Simulation summary

At the r2SCAN, over all directions level, monoclinic ordered Sn0.5Ge0.5Se0.25S0.75 in Pm shows an electron effective mass of 0.30 m_e.
At the Boltzmann equation in r2SCAN level, tetragonal Tl2In2Ga2Te9 in P-4 (temperature: 300) shows a mean width of the phonons, as a share of their frequency, at 300 K by the Boltzmann equation in r2SCAN of 8.91 %.
At the DFT-r2SCAN level, Sr4TiNb3O12 in P4/mmm shows a magnetic moment of 0.0 μB/atom.
According to HSE06+D3, rhombohedral magnesium telluride (MgTe) in R3m has a computed least direct gap of 3.53 eV, a density of 3.94 g/cm³ and an energy above competing phases of 68 meV/atom. Measurements on MgTe (F-43m) find a band gap of 3.5 eV (quoted in the Experimental column of Table 1). Measurements on MgTe (wurtzite, P63mc) find a density of 3.85 g/cm³.
According to DFT-r2SCAN, Cs2RbH3 in P-3m1 has a shear modulus of 7 GPa and a Young's modulus of 18 GPa.
According to Boltzmann equation in r2SCAN+rVV10, monoclinic KAl2GeAs in P21/c has a share of the lattice thermal conductivity that is tunnelling between modes at 300 K by the Boltzmann equation in r2SCAN of 5.42 %, a ratio of the lattice thermal conductivity in r2SCAN with dispersion forces at 300 K in the best direction to that in the worst of 2.6, a lattice thermal conductivity in r2SCAN with dispersion forces at 300 K in the worst direction of 2.75 W/(m K), a mean width of the phonons, as a share of their frequency, in r2SCAN with dispersion forces at 300 K of 1.1 % and a mean lattice thermal conductivity at 300 K by the Boltzmann equation in r2SCAN of 5.48 W/(m K).
According to r2SCAN+rVV10, monoclinic InV3O9 in C2/m has a density of 4.49 g/cm³ and a cohesive energy of 5.71 eV/atom.
According to DFT-HSE06, trigonal SrZn2N2 in P-3m1 has a magnetic moment of 0.0 μB/atom.
According to r2SCAN+rVV10, monoclinic trifluoramine oxide (NOF3) in P21/c has a density of 2.34 g/cm³, an energy above competing phases of -133 meV/atom and a cohesive energy of 2.63 eV/atom.
At the DD-r2SCANH with spin-orbit coupling level, rhombohedral yttrium oxide (Y2O3) in R-3c shows an excess of the least direct gap over the band gap by DD-r2SCANH of 0.10 eV.
According to DD-r2SCANH with spin-orbit coupling, CdGeAs2 in Pna21 has a computed band gap of 0.6 eV. Experiment gives CdGeAs2 (I-42d) a band gap of 0.57 eV.
At the AMSET (on r2SCAN's bands) level, orthorhombic Y2GaSbO7 in Imma (wavelength: 248, thickness: 2000, diameter: 50, bias: 3, gap: HSE06, bands: semilocal, shift: -0.8) (remark: with an input set by hand) shows a mobility of electrons in the photodiode of 62.0 cm²/(V s) and a mobility of holes in the photodiode of 7.8 cm²/(V s).
According to Boltzmann equation in PET-MAD, on a structure that the potential relaxed and DFT didn't, PdPtSe2 in Pmmm (temperature: 300, grain: 50) has a mean lattice thermal conductivity at 300 K by the Boltzmann equation in a learned potential of 20.57 W/(m K), a lattice thermal conductivity in its best direction at 300 K by the Boltzmann equation in a learned potential of 24.40 W/(m K), a lattice thermal conductivity in its worst direction at 300 K by the Boltzmann equation in a learned potential of 15.80 W/(m K), a ratio of the best direction's lattice thermal conductivity to the worst's at 300 K by the Boltzmann equation in a learned potential of 1.54, a mean lattice thermal conductivity with one isotope of each element at 300 K by the Boltzmann equation in a learned potential of 21.34 W/(m K) and a mean width of the phonons, as a share of their frequency, at 300 K by the Boltzmann equation in a learned potential of 0.49 %.
According to Boltzmann equation in r2SCAN+U, monoclinic Co3Mn7O11 in P21 (temperature: 300) has a mean width of the phonons, as a share of their frequency, at 300 K by the Boltzmann equation in r2SCAN+U of 2.70 % and a share of the lattice thermal conductivity that is tunnelling between modes at 300 K by the Boltzmann equation in r2SCAN+U of 25.71 %.
At the HSE06, on the structure from r2SCAN+rVV10, of the electrons alone, at long wavelengths level, O1-nickel dioxide in P-3m1 shows a birefringence in HSE06 of 1.570 and a refractive index in HSE06 of 2.998.
At the r2SCAN+rVV10 level, In2Ga2GeSiAs3P in Cm shows a volume of 24 Å³/atom.
At the r2SCAN+D4 level, trigonal HfSi2As2S2 in P-3m1 shows a density of 4.68 g/cm³ and an energy above competing phases of 10 meV/atom.
According to DFT-r2SCAN, the (001) facet of orthorhombic SrLaRu2O6 in Pmn21 has a surface energy of 1.3 J/m2.
At the Meep, on r2SCAN with the gap of HSE06 level, triclinic ordered GdScW0.75Mo0.25O6 in P1 (gap: HSE06, wavelength: 193, period: 100, width: 30, height: 150) shows a wire-grid extinction ratio at 193 nm of 39.9 dB and a wire-grid transmittance at 193 nm of 29 %.
At the DFT-r2SCAN level, tetragonal CaMgAu4O8 in I-4 shows a volume of 12 Å³/atom.
According to Meep, on r2SCAN with the gap of HSE06, monoclinic Pt3P3S3Cl in Cc has a wire-grid extinction ratio at 248 nm of 44.7 dB and a wire-grid transmittance at 248 nm of 41 %.
According to r2SCAN+U, rhombohedral Mn2Ga3CrO8 in R-3m has a highest vibration at Γ, without the longitudinal shift of 695 cm⁻¹, a share of the strongest infrared line in the strength of all of 17 %, a strength of the strongest infrared line of 1501 km/mol per formula unit and a strength per volume of all the infrared lines of 58.25 km/mol per Å³.
At the r2SCAN+rVV10 level, LiBO2 in P21/c shows a volume of 9 Å³/atom. As measured, LiBO2 (P21/c) has a volume of 9.26 Å³/atom (diffraction).
According to r2SCANh, orthorhombic LaNF2 in Immm has an electronic permittivity of 2.37, a lowest optical vibration at Γ of 55 cm⁻¹ and a highest vibration at Γ, with the longitudinal shift of 1554 cm⁻¹.